Computed values

At the HSE06 hybrid DFT level, chalcopyrite GaAgSe2 shows a length of lattice vector a of 6.028 Å, a lattice parameter c of 11.07 Å, a crystallographic density D_x of 5.543 g/cc, a nearest-neighbor distance averaged over all atoms of 2.486 Å, a minimum distance from Se to its nearest neighbors of 2.426 Å and a d_max from Se to its first coordination shell of 2.666 Å. Experiment gives GaAgSe2 (I-42d) a = 5.985, c = 10.9 Å (chalcopyrite, 298 K) and a density of 5.7 g/cm³ (chalcopyrite, 298 K).
According to DFT (PBEsol), Mg3Ba2Ge (R-3m) has a length of lattice vector a of 6.117 Å, a lattice parameter c of 15.98 Å, a crystallographic density D_x of 4.043 g/cc and a nearest-neighbor distance averaged over all atoms of 3.252 Å.
At the DFT (PBEsol) level, C15 Cr2Nb (Fd-3m) shows a length of lattice vector a of 6.870 Å, a crystallographic density D_x of 8.067 g/cc and a nearest-neighbor distance averaged over all atoms of 2.569 Å. As measured, Cr2Nb (Fd-3m) has a = 6.99 Å and a density of 7.7 g/cm³.
According to DFT (PBEsol), Rh4Ta3Hf (Cm) (+0.8% biaxial strain in the (001) plane) has a length of lattice vector a of 5.784 Å, a cell length b of 9.169 Å, a lattice parameter c of 5.342 Å, a crystallographic density D_x of 14.65 g/cc, a nearest-neighbor distance averaged over all atoms of 2.612 Å and a minimum distance from Rh to its nearest neighbors of 2.596 Å.
At the HSE06 hybrid DFT level, Sn3Rh3Zr3Li2Na (Imm2) (at 12 GPa) shows a length of lattice vector a of 4.461 Å, a cell length b of 13.38 Å, a lattice parameter c of 6.318 Å, a crystallographic density D_x of 8.589 g/cc, a nearest-neighbor distance averaged over all atoms of 2.706 Å and a minimum distance from Na to its nearest neighbors of 2.747 Å.
At the r2SCAN meta-GGA level, GaNi4Nb (C2/m) shows a length of lattice vector a of 8.275 Å, a cell length b of 3.448 Å, a lattice parameter c of 5.413 Å, a crystallographic density D_x of 9.035 g/cc, a nearest-neighbor distance averaged over all atoms of 2.530 Å and an interaxial angle β in the conventional cell of 108.9 °.
According to r2SCAN+D3(BJ), BiSAt (P21/m) (+4.5% uniaxial strain along [100]) has a length of lattice vector a of 7.407 Å, a cell length b of 4.194 Å, a lattice parameter c of 7.273 Å, a crystallographic density D_x of 6.690 g/cc, a nearest-neighbor distance averaged over all atoms of 2.880 Å and a minimum distance from At to its nearest neighbors of 3.314 Å.
According to r2SCAN meta-GGA, NbHf2VC4 (Pmmm) has a length of lattice vector a of 3.187 Å, a cell length b of 4.471 Å, a lattice parameter c of 6.360 Å, a crystallographic density D_x of 10.06 g/cc and a nearest-neighbor distance averaged over all atoms of 2.228 Å.
According to r2SCAN meta-GGA, ordered Ge0.4Si0.6 (Cm) has a length of lattice vector a of 12.96 Å, a cell length b of 3.910 Å, a lattice parameter c of 9.572 Å, a crystallographic density D_x of 3.611 g/cc, a nearest-neighbor distance averaged over all atoms of 2.374 Å and an interaxial angle β in the conventional cell of 119.5 °.
According to HSE06 hybrid DFT, In2AgPSe2 (I-4m2) (+0.5% biaxial strain in the (001) plane) has a length of lattice vector a of 4.225 Å, a lattice parameter c of 18.48 Å, a crystallographic density D_x of 5.300 g/cc, a nearest-neighbor distance averaged over all atoms of 2.597 Å, a minimum distance from P to its nearest neighbors of 2.561 Å and a d_max from P to its first coordination shell of 2.561 Å.
At the r2SCAN meta-GGA level, ScCsGeBr6 (P312) shows a length of lattice vector a of 7.073 Å, a lattice parameter c of 8.183 Å, a crystallographic density D_x of 3.418 g/cc, a nearest-neighbor distance averaged over all atoms of 2.785 Å, a minimum distance from Br to its nearest neighbors of 2.661 Å and a d_max from Br to its first coordination shell of 2.798 Å.
At the r2SCAN meta-GGA level, Hg4CdSe2Te3 (Imm2) (+0.5% biaxial strain in the (010) plane) shows a length of lattice vector a of 4.576 Å, a cell length b of 4.533 Å, a lattice parameter c of 31.91 Å, a crystallographic density D_x of 7.303 g/cc, a nearest-neighbor distance averaged over all atoms of 2.767 Å and a minimum distance from Hg to its nearest neighbors of 2.703 Å.
According to r2SCAN meta-GGA, Zr2Si (I4/mcm) (-1.6% biaxial strain in the (001) plane) has a length of lattice vector a of 6.522 Å, a lattice parameter c of 5.352 Å, a crystallographic density D_x of 6.142 g/cc, a nearest-neighbor distance averaged over all atoms of 2.759 Å, a minimum distance from Si to its nearest neighbors of 2.676 Å and a d_max from Si to its first coordination shell of 2.800 Å. As measured, unstrained Zr2Si (C16, I4/mcm) has a density of 6 g/cm³. As measured, unstrained Zr2Si (CuAl2 type, I4/mcm) has a = 6.568 Å.
At the r2SCAN meta-GGA level, ordered Sc0.75In0.25N (Pm-3m) (-1% uniaxial strain along [111]) shows a length of lattice vector a of 4.544 Å, a crystallographic density D_x of 5.410 g/cc, a nearest-neighbor distance averaged over all atoms of 2.272 Å, a minimum distance from N to its nearest neighbors of 2.272 Å, a d_max from N to its first coordination shell of 2.272 Å and a mean lateral strain ε_lat of 0.190 %.
According to r2SCAN meta-GGA, SrRhGa (P4/nmm) (+1.5% biaxial strain in the (001) plane) has a length of lattice vector a of 4.464 Å, a lattice parameter c of 7.299 Å, a crystallographic density D_x of 5.942 g/cc, a nearest-neighbor distance averaged over all atoms of 2.736 Å, a minimum distance from Ga to its nearest neighbors of 2.528 Å and a d_max from Ga to its first coordination shell of 2.528 Å.
At the HSE06 hybrid DFT level, Li3RhO4 (Cmmm) shows a length of lattice vector a of 5.918 Å, a cell length b of 7.933 Å, a lattice parameter c of 2.980 Å, a crystallographic density D_x of 4.457 g/cc, a nearest-neighbor distance averaged over all atoms of 1.952 Å and a minimum distance from Li to its nearest neighbors of 1.988 Å.